First-principles data

LaCu3S3 (R-3), N substituting for S, 1 in 12 | LDA (remark: doubtful: it includes the strain energy of another functional's geometry) | substitution energy 2.4 eV
tetragonal Cu2MoSe4 (I-42m, tetragonal), sheet, 3 layers | rVV10 | cleavage energy 0.4 J/m^2
Hf6BGe2 (P31m) | PBEsol | DOS within ~0.4 eV of EF 0.699 states/eV per atom
tetragonal As2Fe4Y (P42/mnm, tetragonal), (100) slab, 3.6 Å film | HSE06 | DOS within ~0.2 eV of EF 0.245 states/eV per atom | spin polarization near EF 29.75 % | highest spin moment of any atom 3.027 μ_B
monoclinic O4VZn2 (C2/m, monoclinic), (100) slab, 5.1 Å film | HSE06 | theoretical band gap 3.1 eV
cubic Mo5Ta7W4 (P-43m, cubic) | optB88-vdW | DOS within ~0.4 eV of EF 0.652 states/eV per atom | energy relative to the composition-weighted average of WMo3 and WTa3 in their Fm-3m forms -120.1 meV/atom
tetragonal AgAs3La2Rh4 (P-4m2, tetragonal), V(Rh)[0] (site 1 of 3), 30-atom cell, from the pure elements | SCAN+rVV10 (remark: doubtful: it includes the strain energy of another functional's geometry) | E_form 1.6 eV
wolframite-type MgMoO4 (P2/c), Se substituting for Mo, 1 in 4 | M05 | theoretical widest band gap in the vicinity of the Fermi level 4.753 eV | theoretical energy gap between occupied and unoccupied states 4.753 eV; vs lab value: undoped MgMoO4 (C2/m): band gap 4.97 eV (single crystal, optical absorption edge)
cubic AsPtSb (P213, cubic), (001) slab, 12.4 Å film | PBEsol | EA 4.7 eV
rhombohedral F6MgMn2 (R-3, rhombohedral), (0001) slab, 5.1 Å film | r2SCAN+rVV10 | net magnetization 1.1 μB/atom
hexagonal GaInN2Sc4 (P-6m2, hexagonal), (11-20) slab, 8.0 Å film | BEEF-vdW | DOS within ~0.2 eV of EF 0.693 states/eV per atom
hexagonal GaN3Sc4 (P63/mmc, hexagonal), W(Sc) (3-fold site), 12.5% W | r²SCAN | unit-cell edge length a 3.163 Å | cell length c 24.18 Å | average bond length at the dopant site (3 nearest neighbors) 2.167 Å | ΔV_atom/V_atom -3.240 %